Computed values

TaSiC2 in P63mc, +1.2% biaxial strain in the (0001) plane by SevenNet-0 (machine-learned potential) (remark: doubtful: it relaxed to a cell whose proportions differ from the given one's by over 8%) => volume 12.1 Å³ per atom
GaHg in P2₁3, +1% uniaxial strain parallel to [001] by DFT (PBE) => calculated band gap 0.00 eV
half-Heusler TiNiGe in F-43m by TASK => hole mass (harmonic mean over directions) 0.731 m_e
trigonal Te, +1.5% biaxial strain parallel to (0001) by PBEsol+D3 (remark: without LO-TO splitting) => top optical phonon 122 cm⁻¹ [experiment: unstrained Te (crystalline tellurium, P3121): highest zone-centre phonon = 142 cm⁻¹ (Raman scattering)]
Pb₂ZrHfO₆ in Pmm2 by r2SCAN meta-GGA (remark: doubtful) => hole mass (harmonic mean over directions) 0.600 m_e
CoAl in Pmm2, started as Pmm2 by DFT (PBE) => calculated band gap 0.00 eV [experiment: CoAl (Pm-3m): band gap = 0 eV (metallic, no gap)]
CdI2-type HfS₂, -1% biaxial strain parallel to (0001) by GW (G₀W₀@PBE) => calculated band gap 1.69 eV [experiment: unstrained HfS2 (P-3m1): band gap = 1.96 eV]
LaFe₈Si₅ in I4/mcm by DFT (PBE) => net moment 0.77 μB per atom
rutile MnF2 in P42/mnm, +1.2% biaxial strain in the (001) plane by DFT (PBEsol) (remark: not the ground state) => largest spin moment on one atom 4.480 μB, energy relative to the unstrained cell 0.892 meV/atom, mean in-plane stress, positive in tension 1.272 GPa [experiment: unstrained MnF2 (rutile, P42/mnm): ordered moment = 5 μB (for Mn)]
CdTeMoO₆, ultrathin sheet by r2SCAN meta-GGA => electron affinity 4.74 eV
Zr2SSe3 in C2 by MACE-MPA-0 (machine-learned potential) => energy of formation -1.07 eV per atom
ordered Cd₀.₅Hg₀.₅S in R3m, -0.5% uniaxial strain parallel to [11-20] by DFT (PBE) (remark: without LO-TO splitting) => top optical phonon 274 cm⁻¹
MgZnHf₂O₆ in R3, at p = 6 GPa by GLLB-SC => calculated band gap 7.62 eV
Pb₂SnTiO₆ in Pmm2, under +4.5% shear between [100] and [010] by r2SCAN meta-GGA (remark: doubtful) => hole mass (harmonic mean over directions) 0.689 m_e
Re3B in Cmcm, +2% uniaxial strain along [100] by AM05 => density of states within about 0.2 eV of the Fermi level 0.588 states/eV per atom
GeSb₂S₄ in R3m, -0.75% biaxial strain parallel to (0001) by DFT-LDA => energy relative to the unstrained cell 0.794 meV/atom, mean in-plane stress, positive in tension -0.822 GPa